DFT results

formula	symmetry	case	functional	result	measured
Cl3Ga	-	nanosheet	SevenNet-0+D3(BJ) (machine-learned potential)	frequency of the lowest Γ-point optical mode (negative values denote imaginary frequencies) 85.41 cm⁻¹	-
K2NiF4-type Ca2O4Si	-	-	DFT-PBEsol	frequency of the lowest Γ-point optical mode (negative values denote imaginary frequencies) 194.8 cm⁻¹; relative permittivity εr (electronic contribution, averaged over directions) 3.788; directionally averaged long-wavelength refractive index 1.946; birefringence (ne − no) 0.009	Ca2O4Si (larnite): refractive index = 1.715 (at 589 nm, single tabulated value); Ca2O4Si (larnite, P21/c): size of the birefringence = 0.023 (at 589 nm)
Ta6AlSiC4	P-6m2	-	PET-OMAD-S (machine-learned potential)	frequency of the lowest Γ-point optical mode (negative values denote imaginary frequencies) 52.51 cm⁻¹	-
Bi2CaMg2	P-3m1	uniaxial strain ∥ [0001]: -1.5%	PET-MAD-S 1.6 (machine-learned potential)	frequency of the lowest Γ-point optical mode (negative values denote imaginary frequencies) 57.83 cm⁻¹	-
GaAlN2	R-3m	-	DFT-PBE	frequency of the lowest Γ-point optical mode (negative values denote imaginary frequencies) 184.3 cm⁻¹; relative permittivity εr (electronic contribution, averaged over directions) 6.468	Al0.5Ga0.5N (alloy, P63mc): electronic permittivity = 4.4 (film, in the basal plane, infrared ellipsometry)
LaLuGa2O6	I-42m	-	SevenNet-l3i5 (machine-learned potential)	frequency of the lowest Γ-point optical mode (negative values denote imaginary frequencies) -192.7 cm⁻¹	-
MgO6Sc2Zr	P4/mmm	-	DFT-PBEsol	frequency of the lowest Γ-point optical mode (negative values denote imaginary frequencies) -291.0 cm⁻¹	-
Ge2NbTi	Cmmm	-	PET-OMAD-S (machine-learned potential)	frequency of the lowest Γ-point optical mode (negative values denote imaginary frequencies) -32.57 cm⁻¹	-
BaO3Ti	Amm2	ε_biax = +2.4% in the (100) plane, all other strains zero	revPBE	frequency of the lowest Γ-point optical mode (negative values denote imaginary frequencies) 71.07 cm⁻¹	-
N2SiZn	R3m	uniaxial strain ∥ [11-20]: -0.75%	DFT-PBEsol	frequency of the lowest Γ-point optical mode (negative values denote imaginary frequencies) 161.1 cm⁻¹	-
NaSrP	P-62m	-	DFT-PBEsol	frequency of the lowest Γ-point optical mode (negative values denote imaginary frequencies) 92.01 cm⁻¹	-
LaAl3O6	R3	-	DFT-PBE	frequency of the lowest Γ-point optical mode (negative values denote imaginary frequencies) 142.1 cm⁻¹	-